rhombohedral YNiCuZn in R3m, (11-20) slab, film thickness 8.3 Å | LDA | electronic DOS in a window of about ±0.2 eV centered on the Fermi energy: 0.604 states/eV per atom
Fe2Al in I4/mmm, (101) surface, 13.6 Å film | r2SCAN | average nearest-neighbor distance ⟨dNN⟩: 2.478 angstrom | geometric slab thickness excluding atomic radii: 12.99 angstrom | shortest interatomic distance: 2.393 angstrom
trigonal AuCu5Sn4Bi2 in P3m1, neutral Bi vacancy defect (VBi) (next to 6 Cu), simulation box of 36 atoms | BEEF-vdW | electronic DOS in a window of about ±0.4 eV centered on the Fermi energy: 0.388 states/eV per atom
monoclinic Zr2S3 in C2/m, neutral Zr vacancy defect (VZr) (site 1 of 3), simulation box of 30 atoms | r2SCAN | avg. 1NN radial relaxation around the defect (+ outward, − inward): -0.007 angstrom | largest displacement magnitude among host-lattice atoms: 0.148 angstrom
gamma-MnO2 in C2/m, (001) surface, 15.0 Å film | HSE06 (remark: not the ground state) | net spin moment: 1.0 μB per atom
orthorhombic PuRuB4 in Cmmm, Sc at the Pu position (ScPu), substitution level 1/4 | HSE06 (remark: not the ground state) | electronic DOS in a window of about ±0.4 eV centered on the Fermi energy: 0.122 states/eV per atom | near-EF spin polarization: 10.98 % | total magnetic moment per cell: 15 Bohr magnetons | maximum site-projected spin moment: 4.368 Bohr magnetons
orthorhombic LiH2SeI in Pmma, Cl at the Se position (ClSe), substitution level 1/8 | vdW-DF2 (remark: doubtful: it includes the strain energy of another functional's geometry) | substitution energy E_sub: 1.0 eV
tetragonal Co4Zn in I4/m, (110) slab, film thickness 3.9 Å | WC | electronic DOS in a window of about ±0.2 eV centered on the Fermi energy: 1.181 states/eV per atom | near-EF spin polarization: -74.22 % | maximum site-projected spin moment: 1.803 Bohr magnetons
Cs2AgFeCl6 in Fm-3m, neutral Cl vacancy, 40-atom cell, from the pure elements | PBEsol (remark: not the ground state) | E_form: 1.4 eV
trigonal SrZn2P2 in P-3m1, (11-20) slab, film thickness 6.1 Å | HSE06 | ionization potential (IP): 4.3 eV [measured: SrZn2P2 (P-3m1): ionisation energy 5 eV (powder, photoelectron yield spectroscopy)]
orthorhombic PdCrO4 in Cmmm | PET-OMat-S (machine-learned potential) | wavenumber of the lowest-lying optical phonon at the Brillouin zone centre (negative if imaginary): 51.49 cm⁻¹
orthorhombic ZrGa2 in Cmmm | r2SCAN+rVV10 | electronic DOS in a window of about ±0.4 eV centered on the Fermi energy: 0.332 states/eV per atom
orthorhombic Ta3Nb2C5 in Immm, (010) slab, film thickness 8.9 Å | HSE06 (remark: doubtful: it includes the strain energy of another functional's geometry) | γ_surf: 1.7 J/m²
Mg2Sc3Zr in P4/mmm | PBEsol | C33: 71.85 GPa | C44: 54.48 GPa | isotropic Poisson ratio (VRH): 0.254 | longitudinal sound velocity vl (polycrystalline): 5.475 km/s | polycrystalline transverse sound velocity: 3.145 km/s | elastic Debye temperature θD: 366.4 K
tetragonal Cs2MgBr4 in I4/mmm, (100) slab, film thickness 8.0 Å | HSE06 | γ_surf: 0.2 J/m²
YScSb in P4/nmm, (100) surface, 10.7 Å film | PBEsol | work function: 3.5 eV
orthorhombic Ti3VO8 in C222 | PBEsol | calculated bandgap: 0.0 eV
trigonal nickel perrhenate (NiRe2O8) in P-3m1, 2D sheet, thickness 1 layer | rVV10 | cleavage energy: 0.5 J/m²
hexagonal Nb2V3Fe in P6_3/mmc, (10-10) slab, film thickness 12.9 Å | PBEsol | work function: 4.3 eV
rhombohedral LiFeO3 in R-3, neutral interstitial H atom (H_i), 40-atom supercell, referenced to the pure elements | PBEsol (remark: doubtful) | E_form: -1.2 eV
In6AlAs6Sb in R3m, neutral H interstitial, 42-atom cell, from the pure elements | SevenNet-0 (machine-learned potential) | E_form: 0.5 eV
monoclinic Mg2MnCl6 in C2/m | r2SCAN (remark: doubtful) | mh* (harmonic average over directions): 1.554 m0
tetragonal ScHfSb in P4/nmm, Ge at the Sb position (GeSb), substitution level 1/8 | PBEsol | electronic DOS in a window of about ±0.4 eV centered on the Fermi energy: 0.788 states/eV per atom
Cd2ZnS3 in Pmn21, (100) surface, 8.0 Å film | HSE06 | calculated direct band gap: 2.883 eV